First-principles data

Formula, Symmetry, System, Theory, Remark, Result, observed
orthorhombic BaZnO2 (barium zincate), "Cmcm, orthorhombic", -, HSE06, -, cell volume per atom 15.6 Å3/atom, BaZnO2 (P3121): volume 16.84 Å³/atom (diffraction)
tetragonal Ag2HgSnTe4, "I-42m, tetragonal", -, r2SCAN50, -, calculated smallest direct gap 2.510 eV, -
rhombohedral LiNO3 (lithium nitrate), "R-3c, rhombohedral", -, RPA@r2SCAN, -, formation energy per atom -0.95 eV/atom, formation enthalpy -483.1 kJ/mol (298 K)
rhombohedral NiYScSiO6, "R3, rhombohedral", -, PBEsol, -, orientationally averaged effective hole mass (harmonic average) 4.029 mₑ; Voigt–Reuss–Hill shear modulus 77.72 GPa; Young's modulus (Voigt–Reuss–Hill average) 204.4 GPa; highest Gamma-point phonon wavenumber of the calculated cell 741.8 cm⁻¹; largest atomic spin magnetic moment 1.557 Bohr magnetons; ΔH_mix relative to NiY2SiO6 (R-3) and NiSc2SiO6 (R-3) 6.966 meV per atom, -
orthorhombic Ba2CaF6, "Immm, orthorhombic", -, WC, -, formation energy per atom -4.01 eV/atom, -
ilmenite-type magnesium metagermanate, -, uniaxially strained by +1% along [0001], PBEsol, -, cell volume per atom 9.8 Å3/atom, unstrained MgGeO3 (R-3): volume 9.67 Å³/atom (diffraction)
monoclinic Zn2SnSeS3, "Cm, monoclinic", -, PBEsol, -, calculated bandgap 1.32 eV, -
cotunnite (lead chloride), "Pnma, orthorhombic", -, TASK, -, calculated bandgap 5.41 eV, "band gap 4.88 eV (orthorhombic, 298 K)"
orthorhombic Ti2Rh4SiGe, "Cmmm, orthorhombic", "(001) biaxial strain, ε = +1.5%", PET-OMat-S (machine-learned potential), -, total energy per atom referenced to zero strain 7.989 meV per atom; average in-plane stress (σ_xx + σ_yy)/2 (tensile > 0) 5.885 GPa, -
rhombohedral ScAuO2, "R-3m, rhombohedral", -, PET-OMat-S (machine-learned potential), without LO-TO splitting, highest Γ-point phonon frequency 633 cm⁻¹, -
orthorhombic InAl4PAs4, "Imm2, orthorhombic", -, r²SCAN, -, formation energy per atom -0.59 eV/atom, -
trigonal Al3P2As, "P3m1, trigonal", -, LDA+SOC, -, electron effective mass 0.32 mₑ, -
monoclinic MgGaTlSe2Te2, "C2, monoclinic", shear strain of +3% between the [001] and [010] directions, HSE06, -, average nearest-neighbor distance ⟨d_NN⟩ 2.556 Å; shortest Ga–neighbor distance in the first coordination shell 2.433 Å; distance from Ga to its farthest first-shell neighbor 2.638 Å, -
tetragonal Sc3S4, "I4/mmm, tetragonal", "(100) biaxial strain, ε = -0.8%", PET-MAD-S 1.6 (machine-learned potential), -, cell volume per atom 19.6 Å3/atom, -
γ-CsPbI3, Pnma, -2.4% uniaxial strain along [100], r2SCAN0, -, calculated smallest direct gap 4.177 eV, -
KIn2F7, Cmmm, -, r²SCAN, -, calculated smallest direct gap 4.813 eV, -